Computed values

Calculations on SiH2Br2 (C2/c) (pressure: 4 GPa) with HISS yield a theoretical minimum direct band gap of 6.484 eV.

Calculations on InTlK2Sb2 (Cm) with HSE06 yield a theoretical minimum direct band gap of 0.670 eV, a Hill shear modulus of 8.42 GPa, an E_Hill of 22.03 GPa, a ν_H of 0.308, a v_L (polycrystal) of 2.535 km s⁻¹ and an isotropic aggregate V_S of 1.335 km s⁻¹.

With DD-RSH-CAM, we obtain for InAlSe3 (Cmc21) (-1.5% biaxial strain in the (010) plane) a theoretical minimum direct band gap of 2.657 eV.

Calculations on C14H10B2Cl4O4 (P-1) with HSE06+D3(BJ) yield a theoretical minimum direct band gap of 3.826 eV.

With vdW-DF-C09, we obtain for C24H12Cl6 (P-1) a theoretical minimum direct band gap of 1.478 eV.

With PBE0@PBE, we obtain for Mg2SnF6 (P-62m) a theoretical minimum direct band gap of 6.183 eV.

In the lab, TiCaO3 (orthorhombic perovskite, Pnma) shows a smallest direct gap of 3.5 eV (Gamma-Gamma, approximate). Calculations on TiCaO3 (Amm2) with HSE06 yield a theoretical minimum direct band gap of 4.481 eV and a harmonic average of the effective mass of holes over crystal directions of 1.220 mₑ.

With HSE06, we obtain for Cd2ZnWO6 (P21/c) a theoretical minimum direct band gap of 3.989 eV.

With HSEsol, we obtain for GaAuCl4 (P-1) a theoretical minimum direct band gap of 3.953 eV.

With HSE06, we obtain for AsOF (P41212) a theoretical minimum direct band gap of 3.686 eV.

With HSE06, we obtain for VCsN2 (Fd-3m) (+1% axial strain in the [110] direction) a theoretical minimum direct band gap of 1.247 eV, a strain energy of 0.766 meV per atom and a uniaxial stress (tension positive) of 1.442 GPa.

Experiment gives unstrained GaLiTe2 (I-42d) a band gap of 2.41 eV. Calculations on GaLiTe2 (I4/mcm) (lattice parameters set to InGaTe2 values) with PBEsol (remark: doubtful: the gap is so narrow that the bands may be crossed or inverted) yield a theoretical minimum direct band gap of 0.195 eV.

With HSE06+D3(BJ), we obtain for MgAl2SnO6 (P-3m1) a theoretical minimum direct band gap of 1.512 eV and a median optical transition energy of 12.09 eV.

Calculations on Ba5SrTi4O14 (Amm2) (at 1.5 GPa) with LDA yield a theoretical minimum direct band gap of 1.860 eV.

Calculations on CuAgGeS3 (Cm) (-2.25% biaxial strain in the (001) plane, other dimensions held) with HSE06 yield a theoretical minimum direct band gap of 0.825 eV.

Calculations on NbAlPb2O6 (Fm-3m) with r2SCAN+SOC yield a theoretical minimum direct band gap of 2.907 eV.